Simulation summary

At the HSE06 hybrid DFT level, AuAlI4 [I-4] shows an electron band mass of 0.37 mₑ.
At the r2SCAN meta-GGA level, tetragonal Co5Al4Ge [P4/mmm, #123] (+1% uniaxial strain along [001]) shows an average volume per atom of 11.5 Å³ per atom.
According to HISS, monoclinic VSbO5 [C2/c, #15] (remark: doubtful: the cell is unstable against strain in DFT) has a Voigt–Reuss–Hill shear modulus of 28.48 GPa, an E_VRH of 77.98 GPa, a Poisson's ratio (Voigt–Reuss–Hill average) of 0.369, a longitudinal wave velocity of the polycrystalline aggregate of 5.702 km/s, a polycrystalline transverse sound velocity of 2.599 km/s and an elastic-constant Debye temperature T_D of 360.0 K.
According to r²SCAN+D3(BJ), ScAuTe3 [Cmc21] has a calculated energy gap of 0.00 eV.
According to HISS, tetragonal Nb5Mo3 [P4/mmm, #123] has a density of states N(E) averaged over approximately E_F ± 0.2 eV of 0.731 states/eV per atom.
According to r2SCAN meta-GGA, orthorhombic RbO2Cl [Cmcm, #63] (+1% biaxial strain in the (001) plane, other dimensions held) has a low-frequency dielectric constant of 5.7.
Experimentally, La2Zr2O7 (Fd-3m) has a Young's modulus of 236.2 GPa (polycrystal, 95.5% dense, pulse-echo), a Poisson's ratio of 0.28, a longitudinal speed of sound of 6.371 km/s (polycrystal, 98.75% dense, ultrasonic reflection) and a transverse speed of sound of 3.72 km/s (polycrystal, 98.75% dense, ultrasonic reflection). Experimentally, La2Zr2O7 (pyrochlore, Fd-3m) has a shear modulus of 94.2 GPa (ceramic, 298 K, fully dense value, ultrasonic pulse-echo). According to DFT (PBEsol), La2Zr2O7 [C2/m] has a Voigt–Reuss–Hill shear modulus of 22.62 GPa, an E_VRH of 63.06 GPa, a Poisson's ratio (Voigt–Reuss–Hill average) of 0.394, a longitudinal wave velocity of the polycrystalline aggregate of 5.173 km/s and a polycrystalline transverse sound velocity of 2.164 km/s.
In the lab, Pt (Fm-3m) shows a volume of 15.09 Å³/atom (diffraction). At the vdW-DF3-opt1 level, face-centered cubic platinum shows an average volume per atom of 15.2 Å³ per atom.